CaZn2 in Imma
functional: revTPSS
shear modulus of a randomly oriented polycrystal: 28.0 GPa
isotropic modulus of elasticity E: 71.0 GPa
isotropic Poisson ratio ν: 0.268
elastic stiffness constant C11: 118 GPa
elastic stiffness constant C12: 13.8 GPa
elastic stiffness constant C13: 36.4 GPa

Ba3Er2P4S16 in Pbcn
functional: vdW-DF3-opt2
formation energy per atom: -1.25 eV atom⁻¹

vanadium aluminum carbide MAX phase in P63/mmc
functional: rVV10
remark: without LO-TO splitting
highest optical phonon frequency at Γ: 679 cm-1

2H-tin(IV) sulfide
functional: DFT (PBE)
remark: from a calculation that gave no moduli
elastic stiffness constant C11: 99.1 GPa
elastic stiffness constant C12: 24.3 GPa
elastic stiffness constant C13: 0.8 GPa
elastic stiffness constant C33: 1.9 GPa
elastic stiffness constant C44: 0.4 GPa
elastic stiffness constant C66: 37.4 GPa
observed: C33 = 39 GPa (2H (also labelled 1T), trigonal berndtite, single crystal, 295 K, rho*v_L^2 from time-domain Brillouin scattering velocity)

Ta4AlC3 MAX phase
functional: HSE06 hybrid DFT
a-axis lattice constant: 3.119 Å
cell length c: 24.118 Å
observed: a = 3.11, c = 24.1 Å (α, 413 MAX phase)

CsCdInTe3 in C2/c
functional: revPBE
cell volume per atom: 44.8 Å3/atom
observed: volume = 39.58 Å³/atom (293 K, diffraction)

Hf5Sn3 in P63/mcm
functional: HSE06, corrected for spin-orbit coupling
formation energy per atom: -0.47 eV atom⁻¹

rock-salt calcium selenide
functional: BLYP
clamped-ion dielectric permittivity ε(∞): 5.39
observed: electronic permittivity = 5.1 (rock-salt)

NaV2O4 in C2/c
functional: optB86b-vdW
longitudinal velocity of sound: 6.26 km/s
transverse sound velocity vt: 3.33 km/s
TD: 466 K

D019 lanthanum trialuminide
functional: BEEF-vdW
cell volume per atom: 22.4 Å3/atom

Mo2N in I41/amd
functional: optB88-vdW
elastic stiffness constant C33: 384 GPa
elastic stiffness constant C44: 45.9 GPa
elastic stiffness constant C66: 146 GPa

Na3MoO4Cl in P4/nmm
functional: r2SCAN meta-GGA
a-axis lattice constant: 7.472 Å
cell length c: 5.320 Å
observed: a = 7.494, c = 5.341 Å (296 K, diffraction)

barium manganite in P63mc
functional: DFT (PBE)
formation energy per atom: -2.31 eV atom⁻¹

GdPd in Cmcm
functional: r²SCAN+D3
a-axis lattice constant: 3.740 Å
cell length b: 10.591 Å
cell length c: 4.516 Å
observed: a = 3.736, b = 10.55, c = 4.548 Å (diffraction, on the paper's own axes)

1:2 ordered perovskite barium magnesium tantalate
functional: rVV10
a-axis lattice constant: 5.836 Å
cell length c: 7.172 Å
observed: a = 5.774, c = 7.094 Å (diffraction)

Ca3Fe2Si3O12 in Ia-3d
functional: LAK
bulk modulus B: 151 GPa
observed: bulk modulus = 157 GPa (andradite garnet, adiabatic)

beryllium aluminum silicate in P6/mcc
functional: PBE+D3
remark: of the electrons alone, at long wavelengths
n: 1.59
optical anisotropy Δn: 0.00359
observed: refractive index = 1.58 (beryl, single crystal, at 589 nm), size of the birefringence = 0.006 (beryl, single crystal, at 589 nm)

zinc-blende cuprous chloride
functional: r²SCANh
zone-center transverse-optic mode frequency ωTO: 158 cm-1
observed: zone-centre TO phonon = 181 cm⁻¹ (single crystal)

cesium-I
functional: r²SCAN+D3
cell volume per atom: 119.8 Å3/atom
observed: volume = 111.66 Å³/atom (78 K, diffraction)

ZrSeS in P3m1
functional: vdW-DF2
theoretical band gap: 0.83 eV
observed: ZrSeS (alloy, P-3m1): band gap = 1.32 eV (optical absorption)

RbSn2Br5 in I4/mcm
functional: PBE0
a-axis lattice constant: 8.532 Å
cell length c: 15.313 Å
observed: a = 8.433, c = 14.735 Å (tetragonal, (NH4)Pb2Br5 type, 295 K, neutron powder diffraction)

AlTi4N3 in P63/mmc
functional: r²SCAN+D3
remark: the same as without the splitting, since it is a metal in r²SCAN+D3
highest phonon frequency as q → 0 including the nonanalytic term: 626 cm-1

chalcopyrite cadmium silicon phosphide
functional: HSEsol
formation energy per atom: -0.27 eV atom⁻¹
observed: formation enthalpy = -108.8 kJ/mol

lithium metasilicate in Cmc21
functional: r²SCAN0
theoretical minimum direct energy gap: 8.82 eV